First-principles data

DFT-PBEsol gives delafossite AgInO2 (R-3m) a cell length a of 3.286 Å, a c-axis length of 18.82 Å, a ρ of 7.213 g/cc and a nearest-neighbor distance averaged over all atoms of 2.090 Å. As measured, AgInO2 (R-3m) has a = 3.277, c = 18.887 Å (3-layer polytype, powder XRD).
DFT-r2SCAN predicts that Fr2PtF5 (P4/mmm) has a cell length a of 6.484 Å, a c-axis length of 4.455 Å, a ρ of 6.527 g/cc and a nearest-neighbor distance averaged over all atoms of 2.325 Å.
DFT-r2SCAN gives Mo4Ru5Al (P4/mmm) a cell length a of 2.826 Å, a c-axis length of 17.99 Å, a ρ of 10.59 g/cc, a nearest-neighbor distance averaged over all atoms of 2.670 Å, a smallest first-neighbour distance of molybdenum of 2.666 Å and a longest Mo bond length in the first coordination shell of 2.826 Å.
DFT-PBEsol predicts that UFe2P2 (P4/nmm) (+1% (001) biaxial strain) has a cell length a of 3.900 Å, a c-axis length of 8.738 Å, a ρ of 10.29 g/cc, a nearest-neighbor distance averaged over all atoms of 2.349 Å, a smallest first-neighbour distance of uranium of 2.913 Å and a longest U bond length in the first coordination shell of 3.373 Å.
DFT-HSE06 gives LuVNO (P4/mmm) (+1.5% biaxial strain in the (001) plane) a cell length a of 3.302 Å, a c-axis length of 4.460 Å, a ρ of 8.736 g/cc, a nearest-neighbor distance averaged over all atoms of 2.230 Å, a smallest first-neighbour distance of oxygen of 2.230 Å and a longest O bond length in the first coordination shell of 2.335 Å.
DFT-r2SCAN gives Y4PtGa3 (Imm2) (at 0.5 GPa) a cell length a of 3.957 Å, a lattice parameter b of 4.330 Å, a c-axis length of 21.76 Å, a ρ of 6.770 g/cc, a nearest-neighbor distance averaged over all atoms of 2.832 Å and a smallest first-neighbour distance of platinum of 2.776 Å.
DFT-r2SCAN predicts that Ta2NbRu3 (P4/mmm) has a cell length a of 3.067 Å, a c-axis length of 10.16 Å, a ρ of 13.16 g/cc, a nearest-neighbor distance averaged over all atoms of 2.695 Å, a smallest first-neighbour distance of ruthenium of 2.635 Å and a longest Ru bond length in the first coordination shell of 3.178 Å.
DFT-HSE06 predicts that BiOF (R-3m) (P = 9 GPa) has a cell length a of 3.894 Å, a c-axis length of 19.61 Å, a ρ of 9.441 g/cc, a nearest-neighbor distance averaged over all atoms of 2.300 Å, a smallest first-neighbour distance of oxygen of 2.222 Å and a longest O bond length in the first coordination shell of 2.346 Å. In experiments on BiOF (zavaritskite, P4/nmm) at ambient pressure, the density is 9 g/cm³ (synthetic).
DFT-HSE06 predicts that Mg2HgZnSe3S (Cm) (P = 3 GPa) has a cell length a of 8.200 Å, a lattice parameter b of 8.230 Å, a c-axis length of 7.010 Å, a ρ of 5.036 g/cc, a nearest-neighbor distance averaged over all atoms of 2.418 Å and a smallest first-neighbour distance of selenium of 2.433 Å.
DFT-r2SCAN predicts that Pb4AsSbBr2 (P2/m) has a cell length a of 7.748 Å, a lattice parameter b of 4.484 Å, a c-axis length of 7.918 Å, a ρ of 7.574 g/cc, a nearest-neighbor distance averaged over all atoms of 3.095 Å and an angle between the a and c axes of the conventional cell of 109.2 deg.
HSE06+D3 gives C2H9N4O4P (Cc) a cell length a of 6.570 Å, a lattice parameter b of 6.714 Å, a c-axis length of 16.30 Å, a ρ of 1.710 g/cc, a nearest-neighbor distance averaged over all atoms of 1.140 Å and an angle between the a and c axes of the conventional cell of 96.05 deg. As measured, it has a = 6.683, b = 6.753, c = 16.243 Å (single crystal, 80 K, single-crystal X-ray diffraction, on the paper's own axes).
DFT-r2SCAN predicts that Pb2Zn3S5 (R3m) (P = 3 GPa) has a cell length a of 3.828 Å, a c-axis length of 55.28 Å, a ρ of 5.475 g/cc and a nearest-neighbor distance averaged over all atoms of 2.396 Å.
DFT-r2SCAN gives ZrTiIr4Cu2 (P4/mmm) a cell length a of 3.968 Å, a c-axis length of 14.65 Å, a ρ of 14.90 g/cc, a nearest-neighbor distance averaged over all atoms of 2.680 Å, a smallest first-neighbour distance of copper of 2.644 Å and a longest Cu bond length in the first coordination shell of 2.806 Å.
DFT-PBEsol gives K2Pd2CoS4 (Fmmm) (spin polarisation off) a cell length a of 6.246 Å, a lattice parameter b of 9.709 Å, a c-axis length of 13.09 Å, a ρ of 4.002 g/cc and a nearest-neighbor distance averaged over all atoms of 2.471 Å.
DFT-r2SCAN gives Ir3Co4Rh (P4mm) a cell length a of 2.712 Å, a c-axis length of 13.75 Å, a ρ of 15.03 g/cc, a nearest-neighbor distance averaged over all atoms of 2.539 Å, a smallest first-neighbour distance of iridium of 2.594 Å and a longest Ir bond length in the first coordination shell of 2.712 Å.
DFT-PBEsol gives Ta2Cr2AlC3 (P63/mmc) (-1% (0001) biaxial strain) a cell length a of 2.994 Å, a c-axis length of 22.84 Å, a ρ of 9.904 g/cc, a nearest-neighbor distance averaged over all atoms of 2.138 Å, a smallest first-neighbour distance of carbon of 1.950 Å and a longest C bond length in the first coordination shell of 2.202 Å.
DFT-r2SCAN predicts that orthorhombic perovskite SrMoO3 (Imma) (+0.8% (001) biaxial strain) has a cell length a of 5.660 Å, a lattice parameter b of 8.004 Å, a c-axis length of 5.576 Å, a ρ of 6.089 g/cc, a nearest-neighbor distance averaged over all atoms of 2.149 Å and a smallest first-neighbour distance of strontium of 2.785 Å. When unstrained SrMoO3 (cubic perovskite, Pm-3m) is measured, the density is 6.127 g/cm³ (theoretical density).
r²SCAN+D3(BJ) predicts that C4H8I4Sn (P-421c) (P = 4.5 GPa) has a cell length a of 8.705 Å, a c-axis length of 6.828 Å, a ρ of 4.381 g/cc, a nearest-neighbor distance averaged over all atoms of 1.390 Å, a smallest first-neighbour distance of hydrogen of 1.083 Å and a longest H bond length in the first coordination shell of 1.083 Å. When C4H8I4Sn (P-421c) at ambient pressure is measured, a = 9.402, c = 7.405 Å (298 K, diffraction).
DFT-PBEsol predicts that In2Al3P5 (R3m) (-1% (0001) biaxial strain) has a cell length a of 3.941 Å, a c-axis length of 49.14 Å, a ρ of 3.507 g/cc, a nearest-neighbor distance averaged over all atoms of 2.402 Å, a smallest first-neighbour distance of phosphorus of 2.352 Å and a longest P bond length in the first coordination shell of 2.542 Å.
r²SCAN+rVV10 predicts that CdSn2Zn3O6 (P4mm) has a cell length a of 3.924 Å, a c-axis length of 11.61 Å, a ρ of 5.961 g/cc and a nearest-neighbor distance averaged over all atoms of 2.069 Å.
DFT-r2SCAN gives Ni3Au3Sn2 (Pm) (+0.8% (001) biaxial strain) a cell length a of 5.570 Å, a lattice parameter b of 4.251 Å, a c-axis length of 5.561 Å, a ρ of 13.21 g/cc, a nearest-neighbor distance averaged over all atoms of 2.625 Å and a smallest first-neighbour distance of tin of 2.559 Å.
DFT-r2SCAN gives Ti2NbNi3Cu3Al3 (Imm2) a cell length a of 4.190 Å, a lattice parameter b of 12.58 Å, a c-axis length of 5.963 Å, a ρ of 6.723 g/cc, a nearest-neighbor distance averaged over all atoms of 2.541 Å and a smallest first-neighbour distance of titanium of 2.539 Å.
DFT-PBEsol predicts that Co6Ga5Ge (Cmmm) (spin polarisation off) has a cell length a of 4.055 Å, a lattice parameter b of 12.19 Å, a c-axis length of 5.651 Å, a ρ of 9.216 g/cc and a nearest-neighbor distance averaged over all atoms of 2.448 Å.
r²SCAN+D3(BJ) gives HfZr2Se6 (P-31c) (+2% (0001) biaxial strain) a cell length a of 6.663 Å, a c-axis length of 12.24 Å, a ρ of 5.889 g/cc, a nearest-neighbor distance averaged over all atoms of 2.684 Å, a smallest first-neighbour distance of zirconium of 2.705 Å and a longest Zr bond length in the first coordination shell of 2.706 Å.
DFT-r2SCAN gives Sc3S4 (C2/m) a cell length a of 12.23 Å, a lattice parameter b of 3.684 Å, a c-axis length of 6.408 Å, a ρ of 3.087 g/cc, a nearest-neighbor distance averaged over all atoms of 2.564 Å and an angle between the a and c axes of the conventional cell of 101.3 deg.
DFT-PBEsol gives VMnIr2 (P4/mmm) (remark: doubtful) a cell length a of 3.782 Å, a c-axis length of 3.647 Å, a ρ of 15.61 g/cc and a nearest-neighbor distance averaged over all atoms of 2.627 Å.
HSE06+D3 gives C14H12Cl6Si2 (P-1) (P = 1.5 GPa) a cell length a of 6.105 Å, a lattice parameter b of 8.507 Å, a c-axis length of 9.107 Å, a ρ of 1.799 g/cc, a nearest-neighbor distance averaged over all atoms of 1.315 Å and a smallest first-neighbour distance of hydrogen of 1.080 Å.
DFT-r2SCAN gives LaPtPd2Ga2 (Cmmm) a cell length a of 5.630 Å, a lattice parameter b of 9.750 Å, a c-axis length of 4.000 Å, a ρ of 10.38 g/cc, a nearest-neighbor distance averaged over all atoms of 2.688 Å and a smallest first-neighbour distance of gallium of 2.573 Å.
DFT-r2SCAN predicts that Ti3Pd5 (P4/mmm) (P = 20 GPa) has a cell length a of 3.175 Å, a c-axis length of 11.13 Å, a ρ of 10.01 g/cc, a nearest-neighbor distance averaged over all atoms of 2.589 Å, a smallest first-neighbour distance of titanium of 2.542 Å and a longest Ti bond length in the first coordination shell of 3.175 Å. As measured, Ti3Pd5 (tetragonal tP8, P4/mmm) at ambient pressure has a = 3.263, c = 11.436 Å.
DFT-r2SCAN gives AlB2N2P (Imm2) a cell length a of 2.642 Å, a lattice parameter b of 9.976 Å, a c-axis length of 4.099 Å, a ρ of 3.308 g/cc and a nearest-neighbor distance averaged over all atoms of 1.726 Å.
DFT-HSE06 gives K2NaLaF6 (I4/m) (+1.5% (001) biaxial strain) a cell length a of 6.394 Å, a c-axis length of 9.080 Å, a ρ of 3.168 g/cc, a nearest-neighbor distance averaged over all atoms of 2.386 Å, a smallest first-neighbour distance of potassium of 2.776 Å and a longest K bond length in the first coordination shell of 2.776 Å.
DFT-r2SCAN predicts that AgCu2O4 (Imma) (-1.5% (010) biaxial strain) (remark: doubtful: two programs disagree under PBEsol) has a cell length a of 5.897 Å.